Calculated properties

- cubic Mn2CoGe [#216], biaxially strained by -1% in the (001) plane: WC (remark: doubtful) net magnetization 0.63 μB/atom; vs expt.: unstrained Mn2CoGe (F-43m): saturation moment per atom = 0.7475 μB (polycrystal, 5 K, SQUID)
- monoclinic CoNiAl2 [#8], in the PtNiAl2 lattice: rev-vdW-DF2 net magnetization 0.09 μB/atom
- Co2Pd5Pt [I4/mmm]: r²SCAN net magnetization 0.82 μB/atom
- CeAu2Al [Fm-3m]: LDA net magnetization 0.00 μB/atom
- orthorhombic CoCu5 [#65], in the PdCu5 lattice: r²SCAN net magnetization 0.30 μB/atom
- tetragonal MnTiNbAu [#99]: r2SCAN+SOC net magnetization 0.70 μB/atom
- B35 FeGe: r2SCAN-L net magnetization 0.72 μB/atom; vs expt.: FeGe (cubic B20, P213): saturation moment per atom = 0.5 μB
- L12 TiCo3: SOGGA net magnetization 0.60 μB/atom
- SrCoZn6 [P4/mmm]: r²SCAN net magnetization 0.19 μB/atom
- trigonal Mn2NiPt9 [#164]: PBEsol+SOC net magnetization 0.76 μB/atom
- tetragonal V2MnIr3 [#123]: WC net magnetization 0.44 μB/atom
- tetragonal MoCuNi2 [#139], in the MoPtNi2 lattice: HISS net magnetization 0.29 μB/atom
- tetragonal Ti3Co2Cu [#123], biaxially strained by +1.5% in the (001) plane: LDA net magnetization 0.00 μB/atom
- cubic Co7In [#225]: LDA (VWN) net magnetization 1.30 μB/atom
- orthorhombic FeB [#63], under biaxial strain of +2.4% in the (001) plane, other dimensions fixed: mBEEF net magnetization 0.98 μB/atom; vs expt.: unstrained FeB (beta-FeB type, Pnma): saturation moment per atom = 0.55 μB (4 K, magnetometry)
- cubic NbAlCo4 [#216]: WC net magnetization 0.00 μB/atom
- orthorhombic VFeRhPt [#47]: LDA (remark: doubtful) net magnetization 0.43 μB/atom
- hexagonal CrSnO2 [#194]: r2SCAN+rVV10 net magnetization 0.74 μB/atom
- trigonal Hf3VC2Si2 [#156]: HISS net magnetization 0.15 μB/atom
- cubic Gd3ScO [#221], biaxially strained by +2.4% in the (001) plane: HISS (remark: not the ground state) net magnetization 4.97 μB/atom
- orthorhombic Fe2Pd4CuPt [#65], P = 8 GPa: v2-sregTM net magnetization 0.96 μB/atom
- tetragonal FeRh2In [#123]: AM05 net magnetization 1.07 μB/atom
- tetragonal CuFePtNi3 [#99]: BEEF-vdW net magnetization 0.76 μB/atom
- monoclinic Ca5VO6 [#12], uniaxial strain ∥ [010]: -2%: MVS (remark: not the ground state) net magnetization 0.25 μB/atom
- tetragonal Ir4Co [#87]: AM05 net magnetization 0.28 μB/atom
- tetragonal FeCo2AlC [#123], biaxially strained by +1% in the (100) plane: WC net magnetization 0.22 μB/atom
- monoclinic K2SrNi2S4 [#12]: PBEsol net magnetization 0.25 μB/atom
- hexagonal FeNiAs [#189]: r2SCAN+rVV10 (remark: not the ground state) net magnetization 0.94 μB/atom
- orthorhombic Hf2VN3 [#71]: PBEsol net magnetization 0.19 μB/atom
- hexagonal VFeSb [#194]: WC (remark: doubtful) net magnetization 0.23 μB/atom
- L12 Fe3Ga [Pm-3m], +3% shear strain between [001] and [110]: HSE06 net magnetization 2.09 μB/atom
- monoclinic TaCrIr10 [#12]: r²SCAN net magnetization 0.09 μB/atom